Calculated properties

Mg3Pd3In (R-3m), Fe substituting for Pd, 1 in 12 by LDA (remark: doubtful: it includes the strain energy of another functional's geometry) => substitution energy 2.63 eV
Ca₃Ir₂B (C2/c, monoclinic), (100) face, 9.0 Å thin film by MVS => work function 3.05 eV
Mn₂RuZnN (P4/mmm, tetragonal), point defect In_Zn, 1 in every 8 substituted by r2SCAN => density of states within about 0.4 eV of the Fermi level 0.540 states/eV per atom, net spin moment of the cell 0.006 μB, largest spin moment on one atom 3.227 μB
Ir3Co4 (I4/mmm) by PET-OMat-S (machine-learned potential) => volume 12.6 Å³/atom
Ti₃GeO₈ (P4̄m2, tetragonal), point defect Nb_Ti (site 1 of 2), 1 in every 12 substituted by HSE06 => calculated gap between filled and empty levels 0.000 eV
SnS (Cmc21), sheet, 1 layer by LDA => calculated band gap 1.42 eV; vs expt.: SnS (orthorhombic monolayer, Pnma): optical gap 1.4 eV (monolayer, UV-visible absorption)
MoNi₇ (Fm3̄m, cubic), point defect Ta_Mo, 1 in every 4 substituted by PBEsol+DMFT => largest lasting moment of a d shell in the paramagnet 0.420 μB, largest instantaneous moment of a d shell 1.797 μB
Sc₂MoO₆ (P4₂/mnm, tetragonal), point defect Sc_Mo⁰, 36-atom cell, chemical potentials of the pure elements by r2SCAN => defect formation energy 3.09 eV